When AlB2-type chromium diboride (P6/mmm) is calculated with DFT-PBEsol (remark: doubtful), the Hill shear modulus is 141.3 GPa, the polycrystalline Young's modulus (Hill) is 357.1 GPa, the elastic stiffness c13 is 212.6 GPa, the elastic stiffness c33 is 213.4 GPa, the Poisson's ratio (Voigt–Reuss–Hill average) is 0.264 and the longitudinal acoustic velocity (polycrystalline average) is 8.943 km/s. Measurements on it find a shear modulus of 175 GPa (single crystal, 300 K, rectangular parallelepiped resonance), a Young's modulus of 540 GPa, a C13 of 119.7 GPa (single crystal, 300 K, rectangular parallelepiped resonance), a C33 of 343.3 GPa (single crystal, 300 K, rectangular parallelepiped resonance) and a Poisson's ratio of 0.207 (300 K, Hill average of measured elastic constants). When Mg4SSe2Te (C2) is calculated with BLYP, the mean atomic volume is 28 Å^3/atom. We ran BEEF-vdW on Na3VTe4 (R3m) (P = 1.5 GPa) and found that its mean atomic volume is 29 Å^3/atom. When CsKUBr6 (F-43m) is calculated with PBEsol+SOC, the magnetization M is 0.2 Bohr magnetons per atom. When BeMgHgSe3 (Cm) is calculated with GLLB-SC, the calculated E_gap is 2.4 eV. We ran DFT-r2SCAN on TiCoRhSi (Cmmm) (P = 2.5 GPa) and found that its mean atomic volume is 12 Å^3/atom. When rocksalt barium oxide is calculated with GLLB-SC, the calculated E_gap is 4.6 eV. Measurements on it find a band gap of 3.98 eV (NaCl structure, 2 K, direct, at X). We ran PET-MAD-S 1.6 (machine-learned potential) on BaAg2Si (P6_3/mmc) and found that its elastic stiffness c44 is 15.29 GPa, its Poisson's ratio (Voigt–Reuss–Hill average) is 0.306, its longitudinal acoustic velocity (polycrystalline average) is 3.438 km/s, its transverse acoustic velocity vT in polycrystalline form is 1.819 km/s and its Debye temperature (elastic) is 205.6 K.